Computed values

Crystal & Symmetry & Case & Theory & Remark & Result & experiment \\
\hline
K$_5$BaNb$_6$O$_{18}$ & Immm & - & r2SCAN+DMFT at 600 K, paramagnetic & - & DMFT mass enhancement 1.07; DMFT spectral gap in the paramagnetic state 0.0 eV & - \\
Zn$_3$HfPN$_5$ & Cm & - & r2SCAN+rVV10 & - & ΔH$_f$ -0.83 eV atom⁻¹ & - \\
In$_2$TeS$_5$ & P$\bar{1}$ & - & HSE06+D3 & - & theoretical band gap E$_g$ 1.66 eV & - \\
Zn$_3$AlSb$_3$ & P$\bar{4}$m2 & - & r2SCAN+rVV10 & - & calculated density 5.39 g cm⁻³; energy relative to the most stable decomposition products 50 meV atom⁻¹; E$_{coh}$ 2.50 eV atom⁻¹; electronic density of states at the Fermi level N(E$_F$) 0.01 per eV per atom & - \\
Ti2O3 & Immm & - & r2SCAN meta-GGA & - & ΔH$_f$ -3.18 eV atom⁻¹ & Ti2O3 (R-3c): formation enthalpy -1519.8 kJ/mol (298 K) \\
Ba$_2$NiTe$_3$O$_{12}$(20$\bar{2}$5) surface & R$\bar{3}$m & - & r2SCAN+U & perhaps lowered by a distortion & surface energy γ 0.93 J m⁻² & - \\
Fe$_8$Pd$_9$Pt$_9$ & P4/m & - & r2SCAN meta-GGA & - & volume per atom 14.4 Å^3/atom & - \\
CaSc$_3$O$_5$ & Cmcm & - & derived from the RPA on formation and cohesion (on r2SCAN's orbitals) & - & random-phase approximation (RPA) formation energy E$_f$ normalized per O atom -6.38 eV & - \\
Sn$_2$VO$_4$ & P4$_2$/mbc & - & r2SCAN+U+rVV10 & - & largest atom-resolved magnetic moment 0.86 μB; net magnetization 0.00 T; min(E$_{non}$-FM) − E$_{FM}$ -9.3 meV per magnetic atom & - \\
YAl$_2$Si$_2$ & P$\bar{3}$m1 & - & r2SCAN meta-GGA & - & volume per atom 20.0 Å^3/atom & volume 20.06 Å³/atom (diffraction) \\
FeVF$_5$ & P4$_2$/mnm & - & r2SCAN+U & - & theoretical minimum direct energy gap 1.42 eV & - \\
Tl2Hg3PoTe3 & P-1 & - & r2SCAN+rVV10 & - & ΔH$_f$ -0.21 eV atom⁻¹ & - \\
Cs$_2$KOsO$_6$ & Pmm2 & spin polarisation off & r2SCAN meta-GGA & - & volume per atom 18.7 Å^3/atom & - \\
BeAlAsTe & Pmn2$_1$ & - & r2SCAN+rVV10 & - & volume per atom 22.6 Å^3/atom & - \\
ZnGe$_4$(NH$_3$)$_2$S$_9$(1 0 1) surface & I2$_1$2$_1$2$_1$ & - & r2SCAN meta-GGA & perhaps lowered by a distortion & surface energy γ 0.17 J m⁻² & - \\
LaNbO$_3$ & Pnma & - & r2SCAN meta-GGA & - & volume per atom 13.5 Å^3/atom & - \\
Ca$_3$Fe$_4$Sn$_{13}$ & Pm$\bar{3}$n & - & r2SCAN meta-GGA & - & volume per atom 23.1 Å^3/atom & - \\
Au$_5$BO$_4$ & C2 & - & r2SCAN meta-GGA & - & calculated density 12.13 g cm⁻³; energy relative to the most stable decomposition products 75 meV atom⁻¹; E$_{coh}$ 4.09 eV atom⁻¹; electronic density of states at the Fermi level N(E$_F$) 0.15 per eV per atom & - \\
Mn$_2$NbSi & Fm$\bar{3}$m & - & PBEsol+DMFT at 600 K with a fixed double counting, paramagnetic & - & DMFT spectral gap in the paramagnetic state 0.0 eV; DMFT mass enhancement 1.77; DMFT Sommerfeld coefficient per mole of formula units 20.8 mJ/(mol K²); largest DMFT instantaneous local moment m$_{inst}$ along the spin quantisation axis 2.08 μB; largest persistent on-site moment along one axis in the paramagnetic DMFT solution 0.71 μB & - \\
CuMoS$_2$ & Pc & - & r2SCAN+rVV10 & - & calculated density 5.64 g cm⁻³; energy relative to the most stable decomposition products 183 meV atom⁻¹; E$_{coh}$ 4.63 eV atom⁻¹; electronic density of states at the Fermi level N(E$_F$) 0.26 per eV per atom & - \\
WMo$_2$N$_6$ & I4$_1$/amd & - & r2SCAN meta-GGA & - & volume per atom 25.4 Å^3/atom & - \\
Heusler Co2ZrSn & Fm-3m & double counting: fixed, bands: pbesol, kelvin: 600 & PBEsol+DMFT at 600 K with a fixed double counting & - & magnetic-ion character at the poorer band edge in DMFT, set to 0 if gapless or if a wide band determines the gap 0.00 % & - \\
Sc$_2$S$_5$ & C2 & - & r2SCAN+rVV10 & - & theoretical band gap E$_g$ 0.06 eV & - \\
CrMnAsF & Pmmn & - & r2SCAN+rVV10 & - & min(E$_{non}$-FM) − E$_{FM}$ -208 meV per magnetic atom & - \\
ZrSbAs & Pnnm & - & r2SCAN+rVV10 & - & net spin moment 0.00 μB per atom & - \\
Ge$_3$N$_4$ (germanium nitride) & I$\bar{4}$3d & (3 1 0) facet & r2SCAN meta-GGA & - & surface energy γ 2.31 J m⁻² & - \\
TbFeSi & Pnma & - & r2SCAN meta-GGA & - & ΔH$_f$ -0.52 eV atom⁻¹ & - \\
Bi2SnS5 & Pbam & - & r2SCAN+rVV10 & - & ΔH$_f$ -0.42 eV atom⁻¹ & - \\
HoCoFeCl7 & C2 & - & r2SCAN+U+rVV10 & - & calculated density 3.88 g cm⁻³; energy relative to the most stable decomposition products 9 meV atom⁻¹ & - \\
Pt$_2$TiGe & Pmm2 & - & r2SCAN meta-GGA & - & volume per atom 16.6 Å^3/atom & - \\
Ni$_2$HfO$_5$ & P2$_1$/c & - & r2SCAN+U & the magnetic order is undecided & net spin moment 0.25 μB per atom & - \\
Mn$_2$NbAl(2 1 0) surface & Fm$\bar{3}$m & - & GGA-PBEsol & - & WF 4.11 eV & - \\